Computed values

Crystal; Symmetry; Case; Method; Volume [Å³/atom]; experiment
Al₂BAs₃; I-4m2; -; PBEsol+D3(BJ); 19.4; -
K2MgF4; I4/mmm; -; LDA; 13.9; -
lutetium (Lu); P6₃/mmc; under 1 GPa; PET-OMAD-S (machine-learned potential); 26.5; Lu (P63/mmc) at ambient pressure: volume 29.69 Å³/atom (diffraction)
Al₃BN₂P₂; P-4m2; -; PBEsol; 12.8; -
zinc-blende ZnS; F-43m; under 10 GPa; PET-OMAD-S (machine-learned potential); 17.3; ZnS (F-43m) at ambient pressure: volume 19.84 Å³/atom (diffraction)
griceite (lithium fluoride); -; -; PBEsol; 8.0; volume 8.17 Å³/atom (diffraction)
CaCu₂Si₂; I4/mmm; -; PBEsol; 15.8; volume 16.32 Å³/atom (diffraction)
MgSc; R-3m; -; rev-vdW-DF2; 23.3; -